Formula	Symmetry	Method	Remark	Result	experimental value
Mn3S14	P-1	DFT (PBE)	-	site magnetic moment (max.) 2.59 μ_B; saturation magnetisation μ_0M_s 0.00 T; magnitude of the spin polarisation of the Fermi-level density of states 0.0 %; magnetic energy difference ΔE = E_other − E_FM (lowest-energy other order) -38 meV per magnetic atom	-
Fe3CrO6	P1	r2SCAN+U	-	site magnetic moment (max.) 3.97 μ_B; saturation magnetisation μ_0M_s 0.22 T; magnetic energy difference ΔE = E_other − E_FM (lowest-energy other order) -173 meV per magnetic atom	-
MgOs2O6	P312	DFT (r2SCAN)	-	site magnetic moment (max.) 0.97 μ_B; saturation magnetisation μ_0M_s 0.00 T; magnitude of the spin polarisation of the Fermi-level density of states 63 %; magnetic energy difference ΔE = E_other − E_FM (lowest-energy other order) -134 meV per magnetic atom	-
LaCoSi2	Cmcm	DFT (r2SCAN)	the magnetic order is undecided	site magnetic moment (max.) 0.42 μ_B; saturation magnetisation μ_0M_s 0.00 T; magnitude of the spin polarisation of the Fermi-level density of states 0.0 %; magnetic energy difference ΔE = E_other − E_FM (lowest-energy other order) -1 meV per magnetic atom	-
K3FeO5	I4/mcm	r2SCAN+U	-	site magnetic moment (max.) 1.44 μ_B; saturation magnetisation μ_0M_s 0.23 T; magnetic energy difference ΔE = E_other − E_FM (lowest-energy other order) 489 meV per magnetic atom	-
FeSn2F7	Cmcm	r2SCAN+U+rVV10	-	site magnetic moment (max.) 4.08 μ_B; saturation magnetisation μ_0M_s 0.00 T; magnetic energy difference ΔE = E_other − E_FM (lowest-energy other order) -29 meV per magnetic atom	-
Sc2Ni6B	P4/mmm	DFT (r2SCAN)	-	site magnetic moment (max.) 0.09 μ_B; saturation magnetisation μ_0M_s 0.04 T; magnitude of the spin polarisation of the Fermi-level density of states 3 %; magnetic energy difference ΔE = E_other − E_FM (lowest-energy other order) 0.0 meV per magnetic atom	-
ordered Rb0.5Li0.5OsO3	P63/mcm	DFT (r2SCAN)	-	site magnetic moment (max.) 1.25 μ_B; saturation magnetisation μ_0M_s 0.00 T; magnetic energy difference ΔE = E_other − E_FM (lowest-energy other order) -391 meV per magnetic atom	-
EuGeO3	Pm-3m	DFT (r2SCAN)	the magnetic order is undecided	site magnetic moment (max.) 6.69 μ_B; saturation magnetisation μ_0M_s 1.41 T; magnitude of the spin polarisation of the Fermi-level density of states 96 %; magnetic energy difference ΔE = E_other − E_FM (lowest-energy other order) 3 meV per magnetic atom	-
CoF3	C2/m	r2SCAN+U	-	site magnetic moment (max.) 3.10 μ_B; magnetic energy difference ΔE = E_other − E_FM (lowest-energy other order) -158.4 meV per magnetic atom	CoF3 (rhombohedral VF3 type, R-3c): ordered moment 4.4 μB (for Co, neutron diffraction)
RbMn2Be2P3	P4mm	r2SCAN+rVV10	-	site magnetic moment (max.) 3.55 μ_B; saturation magnetisation μ_0M_s 0.00 T; magnetic energy difference ΔE = E_other − E_FM (lowest-energy other order) -344 meV per magnetic atom	-
CrBe2C2	P63/mmc	DFT (r2SCAN)	-	site magnetic moment (max.) 1.09 μ_B; saturation magnetisation μ_0M_s 0.00 T; magnitude of the spin polarisation of the Fermi-level density of states 0.0 %; magnetic energy difference ΔE = E_other − E_FM (lowest-energy other order) -37.8 meV per magnetic atom	-
Co4Fe5Ge3O16	Cm	r2SCAN+U	-	site magnetic moment (max.) 3.95 μ_B; saturation magnetisation μ_0M_s 0.00 T; magnetic energy difference ΔE = E_other − E_FM (lowest-energy other order) -28.6 meV per magnetic atom	-
CuNi(SeO3)2	P21/c	r2SCAN+U	the magnetic order is undecided	site magnetic moment (max.) 1.71 μ_B; saturation magnetisation μ_0M_s 0.10 T; magnetic energy difference ΔE = E_other − E_FM (lowest-energy other order) -7 meV per magnetic atom	-
Fe3ZnN	R-3m	DFT (r2SCAN)	the magnetic order is undecided	site magnetic moment (max.) 2.38 μ_B; saturation magnetisation μ_0M_s 0.00 T; magnitude of the spin polarisation of the Fermi-level density of states 0.0 %; magnetic energy difference ΔE = E_other − E_FM (lowest-energy other order) -3 meV per magnetic atom	Fe3ZnN (Pm-3m): saturation moment per atom 0.9576 μB (5 K, magnetometry)
KGdF4	P-6	DFT (r2SCAN)	the magnetic order is undecided	site magnetic moment (max.) 6.90 μ_B; saturation magnetisation μ_0M_s 0.97 T; magnetic energy difference ΔE = E_other − E_FM (lowest-energy other order) 0.0 meV per magnetic atom	-
CsMnVS4	I-4	DFT (r2SCAN)	-	site magnetic moment (max.) 3.97 μ_B; saturation magnetisation μ_0M_s 0.00 T; magnetic energy difference ΔE = E_other − E_FM (lowest-energy other order) -5.1 meV per magnetic atom	-
GdCo2Ni2B4	Pmmn	DFT (r2SCAN)	-	site magnetic moment (max.) 7.01 μ_B; saturation magnetisation μ_0M_s 0.00 T; magnitude of the spin polarisation of the Fermi-level density of states 0.0 %; magnetic energy difference ΔE = E_other − E_FM (lowest-energy other order) -9.4 meV per magnetic atom	-
KCoBr3	R-3c	r2SCAN+rVV10	-	site magnetic moment (max.) 2.51 μ_B; saturation magnetisation μ_0M_s 0.00 T; magnetic energy difference ΔE = E_other − E_FM (lowest-energy other order) -121 meV per magnetic atom	-
V5F12	P2	r2SCAN+U	-	site magnetic moment (max.) 2.24 μ_B; saturation magnetisation μ_0M_s 0.39 T; magnetic energy difference ΔE = E_other − E_FM (lowest-energy other order) -24.7 meV per magnetic atom	-
Ti2CoB2	Cmmm	DFT (r2SCAN)	-	site magnetic moment (max.) 1.36 μ_B; saturation magnetisation μ_0M_s 0.24 T; magnitude of the spin polarisation of the Fermi-level density of states 52 %; magnetic energy difference ΔE = E_other − E_FM (lowest-energy other order) 11 meV per magnetic atom	-
Hf3Co7Be2	R-3m	DFT (PBE)	-	site magnetic moment (max.) 0.77 μ_B; saturation magnetisation μ_0M_s 0.21 T; magnitude of the spin polarisation of the Fermi-level density of states 38 %; magnetic energy difference ΔE = E_other − E_FM (lowest-energy other order) 2 meV per magnetic atom	-
NaMnO2	Pnnm	r2SCAN+U+rVV10	-	site magnetic moment (max.) 3.28 μ_B; saturation magnetisation μ_0M_s 0.00 T; magnetic energy difference ΔE = E_other − E_FM (lowest-energy other order) -41 meV per magnetic atom	NaMnO2 (C2/m): ordered moment 2.92 μB (for Mn)
K3CuTe2O9	Cmcm	DFT (r2SCAN)	-	site magnetic moment (max.) 0.96 μ_B; saturation magnetisation μ_0M_s 0.12 T; magnitude of the spin polarisation of the Fermi-level density of states 97 %; magnetic energy difference ΔE = E_other − E_FM (lowest-energy other order) 14 meV per magnetic atom	-